PBE0+D4 gives Zn6CdO7 (space group C2/m) a calculated widest gap near the Fermi level of 2.723 eV and a calculated gap between filled and empty levels of 2.723 eV.

In the lab, undoped CdS (P63mc) shows a band gap of 2.42 eV. r2SCAN predicts that Se replacing S (Se_S) in wurtzite CdS (substitution level 1/18) has a calculated widest gap near the Fermi level of 1.639 eV and a calculated gap between filled and empty levels of 1.639 eV.

SCAN gives Al3PAs2 (space group Imm2) a calculated widest gap near the Fermi level of 1.778 eV and a calculated gap between filled and empty levels of 1.778 eV.

revTPSS predicts that a neutral F interstitial in NaLi3S2 (space group Fd-3m) (24-atom cell) has a calculated widest gap near the Fermi level of 3.251 eV and a calculated gap between filled and empty levels of 0.000 eV.

HSE06@PBE gives a neutral In-on-Al antisite (site 1 of 2) in In2GaAl2P5 (space group Cm) (30-atom cell) a calculated widest gap near the Fermi level of 2.163 eV and a calculated gap between filled and empty levels of 2.163 eV.

SCAN predicts that Ge replacing As (Ge_As) in ordered AlP0.5As0.5 (space group R3m) (14.3% Ge doping, in-plane biaxial strain of -1.2%, (0001) orientation (pseudocubic {111})) has a calculated widest gap near the Fermi level of 1.237 eV and a calculated gap between filled and empty levels of 0.000 eV.

PBE predicts that a neutral Mg antisite on the Zn site (Mg_Zn) (site 2 of 2) in Zn4CdMgO6 (space group P2/m) (calculated in a cell of 24 atoms) has a calculated widest gap near the Fermi level of 0.889 eV and a calculated gap between filled and empty levels of 0.889 eV.

Measurements on undoped SnCl2 (Pnma) find a band gap of 3.9 eV. HSE06@PBE predicts that Ga replacing Sn (Ga_Sn) in cotunnite-type SnCl2 (substitution level 1/8) has a calculated widest gap near the Fermi level of 1.548 eV, a calculated gap between filled and empty levels of 1.248 eV, a net spin moment of the cell of 1 μB and a largest spin moment on one atom of 0.319 μB.

PBE gives a neutral N interstitial (N_i) in AlB2N3 (space group Cmc21) (calculated in a cell of 48 atoms) a calculated widest gap near the Fermi level of 3.101 eV and a calculated gap between filled and empty levels of 0.883 eV.

optB88-vdW gives a neutral missing Se atom (v_Se) (site 2 of 6) in Zn2CdMg3Se6 (space group P3m1) (calculated in a cell of 36 atoms) a calculated widest gap near the Fermi level of 1.466 eV and a calculated gap between filled and empty levels of 1.466 eV.

optB88-vdW predicts that Cl replacing S (Cl_S) (site 3 of 5) in Mo3WS5Se3 (space group Pm) (substitution level 1/10) has a calculated widest gap near the Fermi level of 0.541 eV and a calculated gap between filled and empty levels of 0.000 eV.

HSE06 gives Ge5Si (space group Cm) (+1.5% biaxial epitaxial strain on (11-20), i.e. {110} referred to the cubic parent cell) (remark: doubtful: the step to a band edge, which was taken from another method's bands, may not hold here) a calculated widest gap near the Fermi level of 0.350 eV and a calculated gap between filled and empty levels of 0.350 eV.